DFT results

We ran HSE06+D3(BJ) on C14H12N2Se4 (P-1, No. 2) and found that its density of states within about 0.4 eV of the Fermi level is 0.069 states/eV per atom.

We ran DFT-PBEsol on Mn4P3 (C2/m, No. 12) (P = 12 GPa) (remark: doubtful: the cells may be in different spin or electronic states, so their differences needn't come from the stated change) and found that its density of states within about 0.4 eV of the Fermi level is 0.842 states/eV per atom, its spin polarisation near the Fermi level is 10.51 % and its largest spin moment on one atom is 1.657 μB.

When AuMnSe4 (P2/m, No. 10) (spiral magnetic structure, 120° turn angle) is calculated with DFT-PBEsol, the density of states within about 0.4 eV of the Fermi level is 0.485 states/eV per atom, the largest spin moment on one atom is 2.239 μB and the energy relative to the parallel start is 74.76 meV per Mn atom.

We ran GFN1-xTB (tight binding) on PbGe14Si (P3m1, No. 156) (P = 1 GPa) and found that its density of states within about 0.4 eV of the Fermi level is 0.115 states/eV per atom.

We ran SOGGA on RhNiPt2Al4 (Imm2) and found that its density of states within about 0.4 eV of the Fermi level is 0.428 states/eV per atom.

When Ti3VO8 (Immm) is calculated with DFT-PBEsol, the density of states within about 0.4 eV of the Fermi level is 0.307 states/eV per atom, the spin polarisation near the Fermi level is 79.01 % and the largest spin moment on one atom is 0.715 μB.

When TaNb2Mo2W6 (Cm) (-2% biaxial strain in the (100) plane) is calculated with HSE03, the density of states within about 0.4 eV of the Fermi level is 0.378 states/eV per atom.

When Zr4S5Te3 (Pm, No. 6) is calculated with r2SCAN+D3(BJ), the density of states within about 0.4 eV of the Fermi level is 0.150 states/eV per atom.

We ran DFT-PBEsol on SnAl2GeP4 (Amm2) (Amm2 order with 0% unlike pairs) and found that its density of states within about 0.4 eV of the Fermi level is 0.160 states/eV per atom and its energy relative to the Fmm2 order is 2.135 meV/atom.

We ran DFT (r2SCAN) on NiZr4Ge (P4/mcc, No. 124) (P = 6 GPa) and found that its density of states within about 0.4 eV of the Fermi level is 0.924 states/eV per atom.

We ran DFT-PBEsol on TiTaC (R3m, No. 160) and found that its density of states within about 0.4 eV of the Fermi level is 0.661 states/eV per atom.

When Ti3Se5 (C2/c, No. 15) (uniaxial strain ε = +3.6% along [010]) is calculated with TM, the density of states within about 0.4 eV of the Fermi level is 0.719 states/eV per atom.

When IrCoTi8 (P21/m, No. 11) ([001]–[100] shear strain: +2.25%) is calculated with hybrid DFT (HSE06), the density of states within about 0.4 eV of the Fermi level is 0.789 states/eV per atom.

We ran rev-vdW-DF2 on V2NbS2Se4 (P3m1, No. 156) (NSP calculation) (remark: doubtful: the average over energy may be far from the value at the Fermi level itself, and can even change the other way) and found that its density of states within about 0.4 eV of the Fermi level is 0.776 states/eV per atom.

We ran DFT (r2SCAN) on Ir3Co3Sc2B4 (P6/mmm, No. 191) and found that its density of states within about 0.4 eV of the Fermi level is 0.403 states/eV per atom, its spin polarisation near the Fermi level is 19.77 % and its largest spin moment on one atom is 0.728 μB.

We ran hybrid DFT (HSE06) on NbC (P63/mmc) and found that its density of states within about 0.4 eV of the Fermi level is 0.317 states/eV per atom, its shear modulus (Hill average) is 158.3 GPa, its Young's modulus (Hill average) is 409.2 GPa, its energy relative to the rocksalt structure is 18.07 meV/atom, its Poisson's ratio (Hill average) is 0.293 and its longitudinal speed of sound in a polycrystal is 8.268 km/s. Experiment gives NbC (Fm-3m) a shear modulus of 198 GPa (room-temperature experiment of Brown et al. 1966) and a Young's modulus of 455 GPa (nanoindentation). Experiment gives NbC (fcc, Fm-3m) a Poisson's ratio of 0.21.